Calculations on Hf5S3Se5Te2 (space group P3m1) (+3% biaxial strain in the (0001) plane) with r2SCAN+D3(BJ) (remark: doubtful: the gap is so narrow that the bands may be crossed or inverted) yield a computed min. direct gap of 0.449 eV.
With GW (G0W0@r2SCAN), we obtain for ordered Ge0.5Si0.5C (space group P-4m2, no. 115) (at 8 GPa) a computed min. direct gap of 2.805 eV.
With HSE, we obtain for tetragonal platinum monosulfide a computed min. direct gap of 1.764 eV. As measured, it has a band gap of 0.64 eV (tetragonal, B17, polycrystal, thermal gap, p-type).
With PBE0, we obtain for CsRbCaH4 (cesium rubidium calcium hydride) (space group I4mm, no. 107) (applied [100]–[001] shear of +3%) a computed min. direct gap of 4.948 eV.
Calculations on intermetallic NbRu2In (space group Fm-3m, no. 225) (at the lattice parameters of HfRu2In) with HISS (remark: doubtful) yield a computed min. direct gap of 1.046 eV.
With GW (G0W0@r2SCAN), we obtain for Hg2Zn4S3Se3 (space group P3m1, no. 156) a computed min. direct gap of 1.464 eV.
Calculations on ordered Mg0.2Zn0.8O (space group I4/mmm, no. 139) with HSE yield a computed min. direct gap of 4.171 eV. When Mg0.2Zn0.8O (alloy, Fm-3m) is measured, the smallest direct gap is 4.73 eV (film, abstract says band gap).
Calculations on CdZn5S4Se2 (space group P3m1) (on the lattice of MgZn5S4Se2) with HSE yield a computed min. direct gap of 1.934 eV.
With GGA-PBEsol, we obtain for chalcopyrite Ga0.5Al0.5As a computed min. direct gap of 1.178 eV.
With GGA-PBEsol, we obtain for Mg2ZnCd2O5 (magnesium zinc cadmium oxide) (space group Imm2, no. 44) a computed min. direct gap of 0.649 eV.
Calculations on B2CSe (space group I-42d, no. 122) with GGA-PBEsol yield a computed min. direct gap of 0.582 eV.
With r²SCAN, we obtain for La2Zr2O5Te2 (space group I4/mmm, no. 139) (at 9 GPa) a computed min. direct gap of 1.002 eV.